{"formula": "BiSbSeTe2", "sg": "R3m", "case": "free-standing 2D crystal, 1-layer slab", "xc": "r2SCAN+D3(BJ)", "calculated smallest direct gap [eV]": 1.250}
{"formula": "Al2NP(11-20) surface", "sg": "P3m1", "case": "6.9 Å thick", "xc": "GGA-PBEsol", "calculated smallest direct gap [eV]": 1.483}
{"formula": "MgHgS2", "sg": "R3m", "case": "(11-20) surface, 6.1 Å film", "xc": "HSE06@PBE", "calculated smallest direct gap [eV]": 2.810}
{"formula": "AgTaS3", "sg": "Pnma", "xc": "HSE06@PBE", "calculated smallest direct gap [eV]": 1.397}
{"formula": "In4TeSeS2", "sg": "Cm", "case": "sheet, 1 layer", "xc": "rev-vdW-DF2", "calculated smallest direct gap [eV]": 1.262}
{"formula": "In3GaSe4", "sg": "Pm", "case": "free-standing 2D crystal, 1-layer slab", "xc": "HSEsol", "calculated smallest direct gap [eV]": 2.471}
{"formula": "α-PbO", "case": "free-standing 2D crystal, 1-layer slab", "xc": "WC", "calculated smallest direct gap [eV]": 2.711, "measured": "bulk PbO (P4/nmm): smallest direct gap 2.84 eV (300 K, optical absorption)"}
{"formula": "Li2FCl", "sg": "P3m1", "case": "(11-20) surface, 7.1 Å film", "xc": "r²SCAN", "calculated smallest direct gap [eV]": 6.384}